Simulation summary

Compound & Symmetry & Theory & Volume per atom [Å^3/atom] & experiment \\
\hline
silicon monoselenide & Cmc2_1, No. 36 & r²SCAN+rVV10 & 24.4 & - \\
ThTa2O7 & C2/m & HSE & 12.4 & - \\
zirconium cadmium nitride (Zr2CdN) & P6_3/mmc, No. 194 & r²SCAN & 17.6 & - \\
Heusler Co2MnSi & Fm-3m, No. 225 & r²SCAN & 10.9 & volume 11.09 Å³/atom (diffraction) \\
Hf3ZrN & Cm & r²SCAN & 18.8 & - \\
palladium tin antimonide (Pd4SnSb3) & Imm2, No. 44 & r²SCAN & 20.4 & - \\
rubidium bismuth selenide (Rb2Bi4Se7) & P2_1/m, No. 11 & r²SCAN+rVV10 & 31.8 & - \\
copper zinc aluminum telluride (CuZn2AlTe4) & I-42m, No. 121 & r²SCAN & 28.0 & - \\